Calculated properties

PET-OMat-S (machine-learned potential) run on MgTa2O6 (magnesium ditantalate) (#136) finished: volume per atom = 11.7 Å^3/atom; vs measured: volume 11.38 Å³/atom (diffraction)
r2SCAN run on CoPSe (cobalt phosphoselenide) (#198) finished: volume per atom = 14.5 Å^3/atom
mBEEF run on Ca2 O3 Ta1 (#71), at 16 GPa finished: N(E) within ~0.2 eV of EF = 0.354 states/eV per atom
r2SCAN50 run on In4PAs2Sb (I-4) finished: computed lowest direct band-gap energy E_dir = 2.416 eV, median energy of optical transitions = 6.149 eV
MACE-MPA-0 (machine-learned potential) run on Al1 Cu4 Ti5 (#123) finished: elastic stiffness constant C44 = 79.24 GPa, Poisson's ratio from the Hill-averaged bulk and shear moduli = 0.358, aggregate compressional wave velocity VP = 5.363 km s⁻¹, polycrystalline transverse sound velocity = 2.521 km s⁻¹, ΘD (elastic) = 344.1 K
rVV10 run on Nb1 S1 Se7 Sn3 (#156) finished: formation energy = -0.41 eV per atom
WC run on Al1 Mo2 N1 (#194), -1% biaxial strain in the (11-20) plane finished: computed E_gap = 0.00 eV
PET-MAD-S 1.6 (machine-learned potential) run on KHg2F5 (Immm) finished: volume per atom = 15.5 Å^3/atom
MACE-MPA-0 (machine-learned potential) run on Co3 Ge4 Ni4 Pd1 (#156) (remark: without LO-TO splitting) finished: highest phonon wavenumber at q = 0 (without LO–TO splitting) = 278 cm^-1
MACE-MPA-0 (machine-learned potential) run on Au2 Cr1 Pd9 (#139), I4/mmm order with 56% unlike pairs finished: volume per atom = 15.8 Å^3/atom
PET-OMAD-S (machine-learned potential) run on As1 In4 N1 P2 (#6) finished: lowest q = 0 optical phonon frequency ν_opt (minus sign if imaginary) = 37.89 cm^-1
HSE06 run on Al2 As3 B2 N1 (#38) finished: computed E_gap = 0.00 eV
PBEsol run on Al2 Cd1 Zr1 (#123), on the lattice of ZrGaAl2 finished: B0 = 143 GPa
WC run on Au1 Cr1 Pt6 (#123), spins ferromagnetic (remark: doubtful: it includes the strain energy of another functional's geometry) finished: formation energy = -0.11 eV per atom
PBEsol run on Li1 Pt1 Sr2 (#160) finished: formation energy = -0.45 eV per atom
PBEsol run on Li3N (trilithium nitride) (#191), -2.4% biaxial strain in the (0001) plane finished: static dielectric constant = 10.5; vs measured: unstrained Li3N (P6/mmm): static permittivity 10.5 (in the basal plane, infrared reflectivity)
PBEsol run on Fe3 Ni4 W1 (#139) finished: N(E) within ~0.2 eV of EF = 0.966 states/eV per atom, spin polarization near the Fermi level = -26.11 %, maximum local spin moment = 2.534 Bohr magnetons
MS2 run on Li1 Nb1 O6 W1 (#113) finished: hole effective mass (harmonic mean over directions) = 2.688 m_0, median energy of optical transitions = 5.792 eV
r2SCAN+rVV10 run on TiCoIrPt (P4222) finished: magnetization M = 0.46 μ_B/atom
HSE06 run on rhombohedral BiAlO3 (#161), +2.4% uniaxial strain along [11-20], other dimensions held finished: electron band mass = 0.36 m_0
PBEsol run on Cs3 Fe1 S4 (#139) (remark: not the ground state) finished: N(E) within ~0.2 eV of EF = 0.750 states/eV per atom, spin polarization near the Fermi level = -22.81 %
r2SCAN run on IrO2 (iridium dioxide) (#205), at 5 GPa finished: volume per atom = 9.7 Å^3/atom; vs measured: IrO2 (P42/mnm) at ambient pressure: volume 10.68 Å³/atom (diffraction)
GAM run on AgNi2IO6 (R3), -2% biaxial strain in the (0001) plane (remark: not the ground state) finished: maximum local spin moment = 1.559 Bohr magnetons
r2SCAN+SOC run on Ge2 N1 Zr6 (#162) finished: computed E_gap = 0.00 eV
PET-OMat-S (machine-learned potential) run on Co3 Mn4 Pt1 (#123) (remark: without LO-TO splitting) finished: highest phonon wavenumber at q = 0 (without LO–TO splitting) = 295 cm^-1
SevenNet-l3i5 (machine-learned potential) run on Ag1 Se8 W6 (#148) finished: B0 = 48 GPa
r2SCAN run on Rh (metallic rhodium), +2% biaxial strain in the (110) plane finished: N(E) within ~0.2 eV of EF = 1.342 states/eV per atom, ⟨vF⟩ = 5.961 10⁵ m/s, energy difference ΔE with respect to the unstrained lattice = 19.67 meV atom⁻¹, avg. in-plane stress (+ = tension) = 10.86 GPa
mBJ run on cubic spinel germanium(IV) nitride, -0.8% biaxial strain in the (110) plane (remark: doubtful) finished: hole effective mass (harmonic mean over directions) = 0.987 m_0
MACE-MPA-0 (machine-learned potential) run on Au2 Co6 In3 Pd1 (#156) (remark: doubtful: it relaxed to a cell whose proportions differ from the given one's by over 8%) finished: formation energy = 0.19 eV per atom
PBEsol run on As1 Ba2 Ge1 Sb1 (#11) finished: formation energy = -0.83 eV per atom
MACE-MPA-0 (machine-learned potential) run on Ba2 Mn1 Mo1 O6 (#225) finished: Hill shear modulus = 49.63 GPa, Hill-averaged Young's modulus = 130.2 GPa, elastic stiffness constant C11 = 164.0 GPa, elastic stiffness constant C12 = 90.78 GPa, elastic stiffness constant C44 = 60.86 GPa, Poisson's ratio from the Hill-averaged bulk and shear moduli = 0.312
SevenNet-l3i5+D3(BJ) (machine-learned potential) run on C12H10Cl2CdN2O4 (#2) finished: lowest q = 0 optical phonon frequency ν_opt (minus sign if imaginary) = 24.99 cm^-1